DFT results

According to DFT (PBEsol), Rb₂PdF₆ (space group Fm-3m) ((001) plane strained biaxially by -1%) has a density of 4.194 g/cm^3, an avg. NN distance r_NN of 2.165 Å, a shortest Rb nearest-neighbour distance of 3.005 Å, a longest Rb bond length in the first coordination shell of 3.030 Å and a strain component in the direction normal to (001) of 0.849 %.

According to DFT (PBE), Sn2CGe (space group Pmm2) (remark: without LO-TO splitting) has a highest phonon wavenumber at q = 0 (without LO–TO splitting) of 615 1/cm.

At the WC level, half-Heusler ScNiBi (space group F-43m) shows a calculated lowest direct band-gap energy E_dir of 1.068 eV.

According to PBE+U, GeV₄O₇ (space group P6₃) has a magnetic moment per atom of 0.83 μ_B/atom.

At the DFT-LDA level, ZnGeAl (space group P4mm) shows a DOS near E_F (about ±0.2 eV) of 0.382 states/eV per atom and a ⟨v_F⟩ of 11.23 10⁵ m/s.

Measurements on PbZr0.5Ti0.5O3 (alloy) find a shear modulus of 30 GPa (ceramic, sample possibly porous). At the SevenNet-l3i5 (machine-learned potential) level, Pb₂ZrTiO₆ (space group P4/mmm) shows a shear modulus (VRH average) of 78.18 GPa, an E_VRH of 202.2 GPa, an elastic tensor component C11 of 268.9 GPa, an elastic tensor component C12 of 126.0 GPa, an elastic tensor component C13 of 99.24 GPa and an elastic tensor component C33 of 279.1 GPa.

At the LAK level, a freestanding sheet of WTe₂ (in-plane ε_xx = ε_yy = -0.8%) shows an E_vac − E_CBM of 3.49 eV.

When YSb (Fm-3m) is measured, the bulk modulus is 66 GPa (NaCl type). At the DFT (PBE) level, rock-salt YSb shows a bulk elastic modulus of 61 GPa.

At the DFT-LDA level, rock-salt SnS (space group Fm-3m) shows a total-energy difference E − E_Pnma of 33.72 meV/atom.

At the r2SCAN meta-GGA level, hcp Ir (space group P63/mmc) (at 5 GPa) shows a frequency of the lowest Γ-point optical mode (negative values denote imaginary frequencies) of 126.8 1/cm.

At the DFT (PBE) level, In₂Ga₃AlN₆ (space group Cm) (+2.4% biaxial strain parallel to (100), zero out-of-plane strain) shows an avg. NN distance r_NN of 2.007 Å, a shortest N nearest-neighbour distance of 1.956 Å and a longest N bond length in the first coordination shell of 2.226 Å.

At the vdW-DF2 level, Mg3Ag4In (space group R-3m) shows a calculated energy band gap of 0.00 eV.

According to DFT (PBE), Ga2AsSb (space group Pmm2) has a volume of 26.8 Å^3/atom.

In experiments on In6Se7 (P21) at ambient pressure, the volume is 25.55 Å³/atom (diffraction). At the revPBE+D3(BJ) level, In₆Se₇ (space group P2₁/m) (6 GPa) shows a volume of 22.7 Å^3/atom.

Experiment gives unstrained BiSBr (Pnma) a band gap of 1.95 eV (experimental value quoted from Springer Materials). According to PBE+D3, demicheleite-(Br) (BiSBr) (space group Pnma) ((100) plane strained biaxially by +3%) has a calculated energy band gap of 1.66 eV.

At the PET-OMAD-S+D3(BJ) (machine-learned potential) level, GaNbS₄ (space group P2/m) ((100) plane strained biaxially by -0.5%) shows an energy difference ΔE with respect to the unstrained lattice of 0.422 meV/atom and a mean in-plane stress σ_∥ (positive = tensile) of -0.757 GPa.